First-principles data

cubic Cs2LiNF6 (space group #225), at 6 GPa by WC => calculated electronic band gap 2.84 eV
trigonal PdAu3Ga6 (space group #156) by r²SCAN => cell parameter a 4.023 Å, cell length c 13.08 Å, mass density 10.11 g cm⁻³, average distance from each atom to its closest neighbor 2.589 Å, shortest center-to-vertex distance in the Pd coordination polyhedron 2.531 Å, maximum first-shell bond length around palladium 2.734 Å
Nb5Se4 (space group I4/m), +3% biaxial strain in the (110) plane by GGA-PBEsol => volume per atom 19.1 Å^3/atom
tetragonal Y2Ga2Ge2N (space group #139), on the lattice of Y2Sc2Ge2N by GGA-PBEsol => density of states N(E) averaged over approximately EF ± 0.2 eV 0.386 states/eV per atom
Fe2InGa3Se8 (space group C2), spins ferromagnetic by GGA-PBEsol => density of states N(E) averaged over approximately EF ± 0.4 eV 0.376 states/eV per atom, degree of spin polarisation around EF -89.82 %, largest on-site spin moment 3.073 μB
trigonal BaSrZn6In (space group #164), P-3m1 order with 100% unlike pairs by vdW-DF3-opt1 (remark: doubtful: it includes the strain energy of another functional's geometry) => total energy with respect to the P3m1-ordered phase 0.579 meV atom⁻¹
rhombohedral Ti3ZrS8 (space group #166) by r2SCAN+D3(BJ) => CBM effective mass 0.53 mₑ
Zr4PSe5 (space group C2/m), +2.4% biaxial strain in the (001) plane, other dimensions held by HSE => strain energy Es 14.23 meV atom⁻¹, mean biaxial stress (tension positive) 3.898 GPa
rhombohedral Sc3Ti5N8 (space group #166) by PET-OMat-S (machine-learned potential) => ΔEf -1.85 eV per atom
hexagonal PdSn (space group #191), on the lattice of AgSn by r²SCAN => average distance from each atom to its closest neighbor 2.927 Å, ⟨dNN⟩ (Pd site, 10-fold coordination) 2.932 Å
rhombohedral SiBr3 (hexabromodisilane) (space group #148) by DD-r2SCANH => calculated electronic band gap 6.97 eV
hexagonal Sc2Zn2SiGe (space group #187) by PET-OMat-S (machine-learned potential) => frequency of the lowest Γ-point optical mode (negative values denote imaginary frequencies) 31.21 cm-1
tetragonal La2NP (space group #129) by GGA-PBEsol => volume per atom 23.3 Å^3/atom
Sc4GeSe3 (space group Cmmm) by optB88-vdW => density of states N(E) averaged over approximately EF ± 0.2 eV 0.469 states/eV per atom
cubic silver(I) phosphate, -1.6% uniaxial strain along [001] by sX-LDA => calculated electronic band gap 1.85 eV
monoclinic Au3Cu7 (space group #12), +2.4% uniaxial strain along [100], other dimensions held by r²SCAN (remark: doubtful) => strain energy Es 5.209 meV atom⁻¹
tetragonal Ir5CoNi2 (space group #139) by GGA-PBEsol => ΔEf 0.10 eV per atom
rhombohedral MgLuPd4In2 (space group #166), +1.5% uniaxial strain along [0001] by r²SCAN => cell parameter a 4.628 Å, cell length c 22.95 Å, mass density 10.00 g cm⁻³, average distance from each atom to its closest neighbor 2.805 Å, shortest center-to-vertex distance in the Pd coordination polyhedron 2.792 Å, maximum first-shell bond length around palladium 3.377 Å
Cu2CdGeS4 (space group Ama2) by MACE-MPA-0 (machine-learned potential) => ΔEf -0.31 eV per atom
rhombohedral MgHf2Pt4Zn (space group #166) by r2SCAN+SOC => density of states N(E) averaged over approximately EF ± 0.2 eV 0.461 states/eV per atom
rhombohedral NaCdF3 (space group #161), +1% uniaxial strain along [11-20] by GGA-PBEsol => absorption edge at α = 10 μm⁻¹ 4.820 eV, reflectance (589 nm) 4.416 %, 589 nm refractive index 1.532, imaginary refractive index (589 nm) 0.000, 193 nm refractive index 1.612, imaginary refractive index (193 nm) 0.487
rhombohedral Be2BO3H (space group #167) by HSE => volume per atom 9.5 Å^3/atom
SrNiBr6 (space group R-3) by r²SCAN (remark: doubtful: two programs disagree under PBEsol) => νH 0.375, polycrystalline longitudinal elastic wave velocity vl 2.840 km/s, polycrystalline transverse sound velocity 1.269 km/s, elastic-constant Debye temperature TD 138.4 K
Hf2TiGeO8 (space group Cmmm) by evGW0@PBEsol => calculated electronic band gap 4.01 eV
cubic RhNi7 (space group #225) by r2SCAN-L => density of states N(E) averaged over approximately EF ± 0.2 eV 1.409 states/eV per atom, degree of spin polarisation around EF -70.98 %, largest on-site spin moment 0.803 μB
RuCu4Au4 (space group I4/mmm), on the lattice of RuCu4Ni4 by GGA-PBEsol => density of states N(E) averaged over approximately EF ± 0.2 eV 0.691 states/eV per atom
MnP-type rhodium monoarsenide, +1.6% uniaxial strain along [001] by r²SCAN => volume per atom 15.7 Å^3/atom; vs experiment: unstrained RhAs (Pnma): volume 15.09 Å³/atom (diffraction)
rhombohedral SrNiSb2O6 (space group #146) by r²SCAN => CBM effective mass 1.89 mₑ
tetragonal La2Ir3NiP4 (space group #115), +2.4% shear strain between [110] and [001] by SCAN+rVV10 (remark: doubtful: the cells may differ in a second way, such as a distortion that only some of them made, so their differences needn't come from the stated change) => density of states N(E) averaged over approximately EF ± 0.2 eV 0.540 states/eV per atom
Cd4ZnSeTe4 (space group R3m) by Stillinger-Weber (force field) => isotropic shear modulus μ (Hill approximation) 21.68 GPa, E_Hill 56.38 GPa, elastic stiffness c11 80.63 GPa, elastic stiffness c12 33.38 GPa, elastic stiffness c13 29.30 GPa, elastic stiffness c33 78.34 GPa
trigonal Si4GeSn3 (space group #156) by r²SCAN => density of states N(E) averaged over approximately EF ± 0.2 eV 0.017 states/eV per atom
monoclinic GaAlP2 (space group #8) by LDA => harmonic mean of the directional hole effective masses 0.322 mₑ